HISS predicts that Al2SnGeSe3S [Cm] has a calculated electronic band gap of 0.00 eV. LDA predicts that cubic Ru2Si (ruthenium silicide) [No. 225] has a calculated electronic band gap of 0.00 eV. DD-RSH-CAM predicts that CuPt-ordered GaAlAs2 (external pressure of 2 GPa) has a calculated electronic band gap of 1.94 eV. Experiment gives SrIn2O4 (tunnel structure, Pnma) a band gap of 3.6 eV. LDA predicts that orthorhombic strontium indium oxide [No. 40] has a calculated electronic band gap of 1.25 eV. As measured, unstrained Fe3Si (Fm-3m) has a band gap of 0 eV (metallic, no gap). HISS gives gupeiite (triiron silicide) (-0.8% [001] uniaxial strain) a calculated electronic band gap of 0.00 eV. HSE06 predicts that InAlSb2 [P-4m2] (+0.8% biaxial strain in the (001) plane) has a calculated electronic band gap of 1.12 eV. evGW0@r2SCAN predicts that trigonal Mg2HgZn3S6 (magnesium mercury zinc sulfide) [No. 156] has a calculated electronic band gap of 2.26 eV. As measured, Ta2C (hexagonal L'3 type, P63/mmc) has a band gap of 0 eV (a metal, no gap). r²SCAN gives cubic ditantalum carbide [No. 227] a calculated electronic band gap of 0.00 eV. Experimentally, AlN (P63mc) has a band gap of 6.2 eV (wurtzite, 298 K). AM05 predicts that 2H-aluminium nitride has a calculated electronic band gap of 4.33 eV. HSE06 predicts that orthorhombic Na2LiO9 (sodium lithium oxide) [No. 44] has a calculated electronic band gap of 0.00 eV. HSE06 gives NaScO2 [P63/mmc] a calculated electronic band gap of 5.79 eV. Experimentally, unstrained CdS (sphalerite, F-43m) has a band gap of 2.4 eV. TPSS predicts that zinc blende cadmium(II) sulfide [No. 216] (ε_biax = +1% in the (110) plane) has a calculated electronic band gap of 1.20 eV. As measured, unstrained NbFeSb (F-43m) has a band gap of 0.51 eV (at an unstated temperature, from high-temperature transport measurements). LDA predicts that cubic niobium iron antimonide [No. 216] (-3% equibiaxial strain in (001), other strain components zero) has a calculated electronic band gap of 0.45 eV. GW (G0W0 from HSE06) gives monoclinic CsKH2S2 [No. 6] (ε_biax = +2% in the (100) plane) a calculated electronic band gap of 5.71 eV. HSE06 gives Pt3Zn [I4/mmm] a calculated electronic band gap of 0.00 eV. PBEsol gives orthorhombic Mg-Mo-W-Rh compound Mg3MoW2Rh6 [No. 65] a calculated electronic band gap of 0.00 eV.